Computed values

Crystal & Space group & System & experiment & Functional & Remark & Result \\
\hline
Cu2GeSSe2 & Cmc21 & - & - & MACE-MPA-0 (machine-learned potential) & - & formation energy -0.26 eV/atom \\
Ga3AlCo6Sr2 & P-6m2 & - & - & PBEsol & - & bulk elastic modulus 116 GPa \\
AlBN2 & Pmn21 & -1% biaxial strain in the (001) plane & - & r2SCAN & - & energy relative to the unstrained structure 3.388 meV per atom; mean in-plane normal stress in the tension-positive convention -6.463 GPa \\
Al5P2As2Sb & Imm2 & - & - & r2SCAN & - & cell length a 4.028 angstrom; unit cell dimension b 4.029 angstrom; c 28.43 angstrom; density 3.372 g cm⁻³; mean nearest-neighbour (NN) spacing 2.447 angstrom; minimum first-shell distance around P 2.403 angstrom \\
InZnTi4N2 & P-6m2 & uniaxial strain ∥ [1-100]: -2% & - & PET-MAD-S 1.6 (machine-learned potential) & - & energy relative to the unstrained structure 3.962 meV per atom; uniaxial stress (tension positive) -4.655 GPa \\
Ga2InP3 & P3m1 & +1.6% equibiaxial strain in (0001) & - & PET-MAD-S 1.6+D3(BJ) (machine-learned potential) & - & volume 22.2 Å^3/atom \\
InGa4As5 & R3m & - & - & r²SCAN+SOC & - & orientationally averaged effective hole mass (harmonic average) 0.087 m_e \\
LiBF4 & Cmcm & - & LiBF4 (orthorhombic): density 1.967 g/cm³ & HSE06 & - & density 2.318 g cm⁻³; mean nearest-neighbour (NN) spacing 1.489 angstrom; cell length a 6.195 angstrom; unit cell dimension b 7.215 angstrom; c 6.011 angstrom; average Li-site bond length (8 nearest neighbors) 2.317 angstrom \\
CrCuO2 & Cmcm & - & - & PBEsol+DMFT & - & long-time d-shell moment in the paramagnet (maximum over sites) 2.886 μ_B; instantaneous d-shell moment (maximum over sites) 3.037 μ_B \\
ordered Mg0.75Hg0.25Te & P-43m & - & - & PET-OMAD-S (machine-learned potential) & - & volume 33.6 Å^3/atom \\
MoN & P63/mmc & -1.2% equibiaxial strain in (11-20) & unstrained MoN (P63mc): volume 10.01 Å³/atom (diffraction) & r²SCAN+SOC & - & volume 9.8 Å^3/atom \\
PbB2S4 & I422 & - & - & r2SCAN & - & density 4.376 g cm⁻³; mean nearest-neighbour (NN) spacing 2.096 angstrom; cell length a 7.237 angstrom; c 5.174 angstrom; mean separation ⟨d⟩ between sulfur and its 2 closest neighbors 1.932 angstrom \\
AsSCl & P3m1 & same cell size and shape as SbSCl & - & HSE06+D3(BJ) & without LO-TO splitting & highest optical phonon frequency at Γ 295 cm-1 \\
Ca2SiS4 & Ama2 & - & - & r2SCAN & - & formation energy -1.76 eV/atom \\
ordered Sn0.25Si0.25Ge0.5 & Pmm2 & 3 GPa & - & HSE06 & - & theoretical energy gap 0.27 eV \\
W2CaBaS8 & I-4 & - & - & r2SCAN & - & volume 26.6 Å^3/atom \\
Sc5Ga3N8 & P4mm & - & - & PBEsol & - & volume 10.6 Å^3/atom \\
Ga2Ti6O & Fm-3m & - & - & MACE-MPA-0 (machine-learned potential) & - & VRH shear modulus G 46.28 GPa; E_VRH 126.1 GPa; elastic modulus C11 170.2 GPa; elastic modulus C12 143.7 GPa; elastic modulus C44 99.43 GPa; Poisson's ratio (Voigt–Reuss–Hill average) 0.362 \\
stannite Cu2CdSiTe4 & I-42m & - & - & SCAN+rVV10 & - & volume 27.3 Å^3/atom \\
InNaAs2O7 & C2 & - & - & r2SCAN & - & average electron effective mass 0.36 m_e \\
ZrSi3CGe3 & R3m & - & - & MACE-MPA-0 (machine-learned potential) & - & elastic modulus C11 126.4 GPa; elastic modulus C12 68.35 GPa; elastic modulus C13 55.82 GPa; elastic modulus C33 130.3 GPa; elastic modulus C44 -0.81 GPa \\
In5P3As2 & Imm2 & - & - & PET-MAD-S 1.6+D3(BJ) (machine-learned potential) & - & Debye temperature from elastic constants 259.1 K \\
NaCl-type SnSe & - & - & volume 27.27 Å³/atom (diffraction) & r2SCAN & - & volume 27.1 Å^3/atom \\
Sn3Pb3S4Se2 & P3m1 & +2% [0001] uniaxial strain, lateral dimensions fixed & - & B3PW91 & - & theoretical smallest valence-to-conduction band gap at the same k-point 1.043 eV \\